Simulation summary

hafnium diselenide [#205] by PBE+D3(BJ) => mean atomic volume 23.4 Å3/atom
SnMoS4 [Cm], +0.8% uniaxial strain along [010] by PBE+D3(BJ) => mean atomic volume 19.7 Å3/atom
gallium antimonide by PBE+SOC => mean atomic volume 30.6 Å3/atom
α-hafnium, under 1.5 GPa pressure by CHGNet 0.3.0 (machine-learned potential) => mean atomic volume 22.1 Å3/atom; vs experiment: Hf (P63/mmc) at ambient pressure: volume 22.38 Å³/atom (diffraction)
ZrCrN2 [#166] by DFT-LDA => mean atomic volume 9.8 Å3/atom
In3GaSbAs3 [R3m], +0.5% biaxial strain in the (0001) plane by DFT (PBE) => mean atomic volume 30.0 Å3/atom
ZnSnPAs [#24] by SevenNet-l3i5 (machine-learned potential) => mean atomic volume 24.7 Å3/atom
Ag5PS4Cl2 [#38] by PET-MAD-S 1.6 (machine-learned potential) => mean atomic volume 21.6 Å3/atom; vs experiment: volume 21.53 Å³/atom (diffraction)
Mg6AgSb [#38] by DFT (PBEsol) => mean atomic volume 21.5 Å3/atom
Ba2HfZrO6 [#123], uniaxially strained by +1.5% along [001] by PET-MAD-S 1.6+D3(BJ) (machine-learned potential) => mean atomic volume 14.7 Å3/atom
D022 tantalum trialuminide, under 16 GPa pressure by DFT (PBEsol) => mean atomic volume 14.1 Å3/atom; vs experiment: TaAl3 (I4/mmm) at ambient pressure: volume 15.75 Å³/atom (293 K, diffraction)
ScCu3In2O6 [#12], biaxial ε∥ = -0.8%, (001) plane by PET-OMat-S (machine-learned potential) => mean atomic volume 13.7 Å3/atom
TaVSe5 [I4mm], at 2 GPa by DFT (PBEsol) => mean atomic volume 34.6 Å3/atom
ScAl2N3 [#186] by SevenNet-l3i5 (machine-learned potential) => mean atomic volume 12.0 Å3/atom
GeSiO4 [#5] by DFT-LDA => mean atomic volume 14.3 Å3/atom
LuAuSn [#186], under 6 GPa pressure by DFT (PBEsol) => mean atomic volume 20.8 Å3/atom; vs experiment: LuAuSn (F-43m) at ambient pressure: volume 23.58 Å³/atom (diffraction)
YScGaN3 [#107] by PET-OMAD-S (machine-learned potential) => mean atomic volume 12.0 Å3/atom
RuPdGeSi [P21] by DFT (PBEsol) => mean atomic volume 13.8 Å3/atom
TaNbAsP [Imm2], +0.5% biaxial strain in the (100) plane by SevenNet-0 (machine-learned potential) => mean atomic volume 17.1 Å3/atom
monoclinic Nb6C5, biaxial ε∥ = +1.5%, (010) plane by DFT (PBEsol) => mean atomic volume 12.2 Å3/atom; vs experiment: unstrained Nb6C5 (C2/m): volume 12.00 Å³/atom (diffraction)
TiTaRu2 [#225], under 12 GPa pressure by SevenNet-0 (machine-learned potential) => mean atomic volume 14.7 Å3/atom
Sc2FeAlO6 [#12] by DFT (PBEsol) => mean atomic volume 10.1 Å3/atom
ZnIn [#51] by DFT (PBE) => mean atomic volume 21.8 Å3/atom
WCoAl2 [#123] by DFT (PBEsol) => mean atomic volume 13.2 Å3/atom
Ge3C [#187] by DFT (PBEsol) => mean atomic volume 17.4 Å3/atom
GeC [I-4m2] by GFN1-xTB (tight binding) => mean atomic volume 13.0 Å3/atom
BaZrIn6 [#123] by DFT (PBEsol) => mean atomic volume 25.3 Å3/atom
PbSnC2 [#115] by DFT (PBEsol) => mean atomic volume 17.0 Å3/atom
Li7NbO6 [#146], biaxial ε∥ = +1%, (10-10) plane by DFT (PBEsol) => mean atomic volume 9.3 Å3/atom
copper by revPBE => mean atomic volume 12.3 Å3/atom; vs experiment: volume 11.81 Å³/atom (diffraction)
Ir2PtNiSi4 [#6], biaxial ε∥ = -3%, (100) plane by r2SCAN meta-GGA => mean atomic volume 13.5 Å3/atom
BiTaS4 [#10] by PBE+D3(BJ) => mean atomic volume 22.6 Å3/atom